Computed values

MoSi2-type Au₂Al (#139), (001) face, 17.4 Å film
functional: DFT-r2SCAN
work function Φ: 4.86 eV

Co1 Ni1 Si2 (#31), (010) face, 10.3 Å film
functional: WC
work function Φ: 4.83 eV

Ga1 Rh1 Th1 (#189), (10-10) face, 18.4 Å film
functional: DFT-PBEsol
work function Φ: 3.04 eV

Ge2 Pt1 Zr1 (#31), (100) face, 4.1 Å film
functional: DFT-PBEsol
work function Φ: 4.57 eV

Al2 Rh1 Ru1, (110)-oriented film, about 10 Å thick, with Ge for the outermost Al
functional: PW91
work function Φ: 4.82 eV

YCl, S substituting for Cl in a sheet, 5.56% S
functional: DFT (LDA)
remark: doubtful
work function Φ: 4.76 eV

titanium disilicide (TiSi₂), (001)-oriented film, about 8 Å thick, with Ta for the outermost Ti
functional: DFT-PBE
work function Φ: 4.29 eV

Ag3 Au1, (0001)-oriented film, about 9 Å thick, with Pd for the outermost Ag
functional: DFT-PBE
work function Φ: 5.11 eV

tantalum(IV) selenide (TaSe₂), nanosheet
functional: DFT-PBEsol
work function Φ: 5.46 eV

moly disulfide (MoS₂), P(S) in a sheet, 12.5% P
functional: DFT-PBEsol
work function Φ: 6.00 eV

ZnSnSb2 (I-42d), (110) surface, 8.8 Å film
functional: DFT (LDA)
work function Φ: 4.66 eV

In1 Ni2 Sb1 (#31), (100) face, 7.6 Å film
functional: DFT-PBEsol
work function Φ: 4.47 eV

MgPb (Pmma), (001) surface, 5.3 Å film
functional: DFT-PBE
work function Φ: 4.13 eV

CdI2-type iron dibromide (#164), nanosheet, 5 layers
functional: rev-vdW-DF2
work function Φ: 5.42 eV

ordered NiGe₀.₅Si₀.₅, (010)-oriented film, about 12 Å thick (on the ordered crystal's own axes)
functional: DFT-r2SCAN
work function Φ: 4.41 eV

Au1 Co1 Cu1 In1 (#216), (110) face, 4.3 Å film
functional: AM05
work function Φ: 4.29 eV

NiAs-type MoN (P63/mmc), (10-10) surface, 10.0 Å film
functional: DFT (LDA)
work function Φ: 4.50 eV
expt.: MoN (phase not stated): work function = 5.33 eV (capacitor top electrode material)

elemental ruthenium (Ru), (10-10) face, 9.3 Å film
functional: optB88-vdW
work function Φ: 5.11 eV
expt.: work function = 4.6 eV (single crystal, (10-10) face, recommended from several methods)

B2 Fe1 Ni1 (#31), (100) face, 4.6 Å film
functional: DFT-r2SCAN
remark: doubtful
work function Φ: 5.11 eV

nickel monoaluminide (NiAl), (001)-oriented film, about 10 Å thick (on the ordered crystal's own axes), with Ge for the outermost Al
functional: DFT-PBE
work function Φ: 4.55 eV

Fe1 Ni1 S2, nanosheet
functional: DFT-r2SCAN
remark: doubtful
work function Φ: 5.02 eV

Fe1 Mn1 Ni1 (#156), (11-20) face, 6.1 Å film
functional: DFT-r2SCAN
remark: doubtful
work function Φ: 4.47 eV

bcc elemental chromium, (001) face, 7.0 Å film
functional: DFT-PBEsol
remark: doubtful
work function Φ: 4.21 eV
expt.: Cr (Im-3m): work function = 4.37 eV (300 K, photoelectric threshold)

TiW2 (Fmmm), (100) surface, 6.3 Å film
functional: DFT-r2SCAN
work function Φ: 3.87 eV

rock salt germanium carbide (#225), (001) face, 10.8 Å film
functional: WC
work function Φ: 4.52 eV

RuRh (C2/m), (001) surface, 8.2 Å film
functional: DFT-r2SCAN
work function Φ: 5.03 eV

3R-niobium(IV) selenide, nanosheet, 2 layers
functional: DFT-PBE
work function Φ: 5.54 eV
expt.: NbSe2 (P63/mmc): work function = 5.9 eV

As1 Br1 Ta1, nanosheet
functional: DFT-r2SCAN
remark: doubtful
work function Φ: 4.05 eV

C1 Te2 Ti2 (#139), nanosheet, 1 layer
functional: rVV10
work function Φ: 4.66 eV

tin monocarbide (SnC) (#156), (11-20) face, 5.4 Å film
functional: DFT (LDA)
work function Φ: 4.60 eV

rutile tungsten(IV) oxide, (100) face, 10.0 Å film
functional: DFT-PBE
work function Φ: 5.89 eV
expt.: WO2 (P21/c): work function = 4.95 eV

PtCoO₂ delafossite, (11-20) face, 8.4 Å film
functional: DFT-PBEsol
work function Φ: 4.73 eV